Co12Pd4N3 (space group I4/mmm)
functional: DFT-r2SCAN
mass density: 9.26 g/cm3
formation energy with respect to competing phases: 18 meV per atom
E_coh per atom: 4.60 eV atom⁻¹
Fermi-level density of states: 0.67 per eV per atom

orthorhombic Ge2ON2 (space group #36)
functional: DFT-r2SCAN
atomic volume: 13.8 Å3/atom
experimental value: volume 13.68 Å³/atom (diffraction)